hybrid DFT (HSE06) predicts that Cd3Zn3S2Se4 [Cm] has a calculated direct gap Eg,dir of 2.043 eV.
vdW-DF2 predicts that monoclinic LiPS [P21/m, #11] has a bulk modulus B0 of 31 GPa.
DFT (r2SCAN) gives tetragonal K3In2Br5 [I4/mmm, #139] (-3.6% biaxial strain in the (100) plane) a harmonic average of the effective mass of holes over crystal directions of 0.456 m₀, an E_strain of 9.328 meV/atom and a mean in-plane stress (negative in compression) of -1.177 GPa.
Experimentally, HfS2 (P-3m1) has a band gap of 2.06 eV (20 K, transmittance and thermoreflectance). DFT (LDA) gives hexagonal HfS2 [P-6m2, #187] a calculated band gap of 0.00 eV.
PET-MAD-S 1.6 (machine-learned potential) gives cubic PbSiCl6 [Fm-3m, #225] a Voigt–Reuss–Hill shear modulus of 9.24 GPa, a Young's modulus E in the Hill approximation of 25.32 GPa, a second-order elastic constant C11 of 74.85 GPa, a second-order elastic constant C12 of 11.09 GPa, a second-order elastic constant C44 of 2.63 GPa and a polycrystalline Poisson's ratio ν (Hill average) of 0.369.
SCAN predicts that orthorhombic ZrCrSi4C6 [Pmm2, #25] (-3% uniaxial strain along [001]) has a N(E) within ~0.4 eV of EF of 0.129 states/eV per atom, a DOS spin polarization near EF of 61.29 % and a maximum atom-resolved spin moment of 2.081 μB.
DFT (r2SCAN) predicts that tetragonal Ta5Ga3 [I4/mcm, #140] (-0.8% biaxial strain in the (110) plane) has a N(E) within ~0.4 eV of EF of 0.529 states/eV per atom, an E_strain of 2.681 meV/atom and a mean in-plane stress (negative in compression) of -3.206 GPa.
hybrid DFT (HSE06) gives orthorhombic W3CAs [Cmcm, #63] (remark: without LO-TO splitting) a highest phonon wavenumber at q = 0 (without LO–TO splitting) of 816 cm-1.
hybrid DFT (HSE06) gives orthorhombic K2CdSi [Cmcm, #63] a calculated direct gap Eg,dir of 0.827 eV.
PET-OMat-S (machine-learned potential) predicts that Zr3Pt [Cmcm] has a V/N of 21.4 Å³ per atom.
SevenNet-l3i5 (machine-learned potential) predicts that tetragonal Sr3Ga2Cu2O5Se2 [I4/mmm, #139] (remark: without LO-TO splitting) has a highest phonon wavenumber at q = 0 (without LO–TO splitting) of 709 cm-1.
hybrid DFT (HSE06) gives tetragonal Ru5Pt4Mn [P4/mmm, #123] (remark: not the ground state; doubtful) a V/N of 13.6 Å³ per atom.
DFT (r2SCAN) predicts that PbCd4Te5 [R3m] has a ρ of 5.737 g/cm3, an average distance from each atom to its closest neighbor of 2.867 angstrom, a unit-cell parameter a of 4.655 angstrom, a c lattice constant of 59.92 angstrom and a mean radius of the first coordination shell around the tellurium site of 2.884 angstrom.
DFT (LDA) predicts that monoclinic MnAuSe4 [P2/m, #10] (spins up-up-down) has a N(E) within ~0.4 eV of EF of 0.511 states/eV per atom, a DOS spin polarization near EF of -12.13 %, a maximum atom-resolved spin moment of 2.053 μB and an energy relative to the ferromagnetically initialized state of 65.22 meV per Mn atom.
DFT (r2SCAN) gives rhombohedral ordered Ga0.5Al0.5P0.75Sb0.25 [R3m, #160] an electron effective mass of 0.19 m₀.
DFT (r2SCAN) predicts that tetragonal Pd2AgCu3 [I4/mmm, #139] has a calculated band gap of 0.00 eV.